DFT results

HSE06 hybrid DFT gives Tl2Hg(SeO3)2 [R-3m, no. 166] a calculated band gap of 3.30 eV.
HSE06 hybrid DFT gives K2HfCl6 [Fm-3m] a calculated band gap of 5.33 eV.
HSE06 hybrid DFT predicts that RbRhTe2 [R-3m, no. 166] has a calculated band gap of 1.07 eV.
HSE06 hybrid DFT gives AgScS2 [Pnma, no. 62] a calculated band gap of 2.36 eV.
r2SCAN meta-GGA gives WAl3 [C2/m, no. 12] a calculated band gap of 0.00 eV.
HSE06 hybrid DFT gives Cs2PbF4 [Aea2] a calculated band gap of 5.07 eV.
r2SCAN+rVV10 predicts that PbRu(CN)4 [P2_1, no. 4] has a calculated band gap of 2.07 eV.
HSE06 hybrid DFT predicts that DyGaO3 [P6_3cm, no. 185] (remark: 4f levels left out) has a calculated band gap of 4.69 eV.
HSE06 hybrid DFT gives BeNH [P6/m, no. 175] a calculated band gap of 3.91 eV.
HSE06 hybrid DFT gives NaGeBr3 [Cc] a calculated band gap of 2.83 eV.
HSE06 hybrid DFT gives NbI2Cl3 [Pmn2_1, no. 31] a calculated band gap of 2.41 eV.
HSE06 hybrid DFT predicts that Ti2PoO6 [P-31m, no. 162] has a calculated band gap of 2.44 eV.
In the lab, ZnO (hexagonal) shows a band gap of 3.3 eV (298 K, direct, approximate). HSE06 hybrid DFT gives B1 ZnO a calculated band gap of 2.72 eV.
r2SCAN+rVV10 predicts that CsScSnSe4 [Pmma, no. 51] has a calculated band gap of 0.39 eV.
r2SCAN+rVV10 gives SrAl2S4 [I422, no. 97] a calculated band gap of 4.26 eV.
HSE06 hybrid DFT gives Ca3YBC5 [Pm, no. 6] a calculated band gap of 1.30 eV.
GW (G0W0 from r2SCAN) gives HfO(ClO2)2 [I212121] a calculated band gap of 5.34 eV.
r2SCANh gives K2NiS2 [Ibam, no. 72] a calculated band gap of 2.29 eV.
r2SCAN meta-GGA gives LiTiIn2 [P4/mmm, no. 123] a calculated band gap of 0.00 eV.
rev-vdW-DF2 predicts that CNOF5 [Cm, no. 8] has a calculated band gap of 3.46 eV.
DFT-LDA gives HfTcSi [P-62m, no. 189] a calculated band gap of 0.00 eV.
r2SCAN meta-GGA predicts that Pd5TlAs [P4/mmm, no. 123] has a calculated band gap of 0.00 eV.
HSE06 hybrid DFT predicts that Be4IBrF6 [C2] has a calculated band gap of 5.89 eV.
When YOF (R-3m) is measured, the band gap is 7.2 eV (powder). r2SCAN+D4 predicts that YOF [P-3m1, no. 164] has a calculated band gap of 5.53 eV.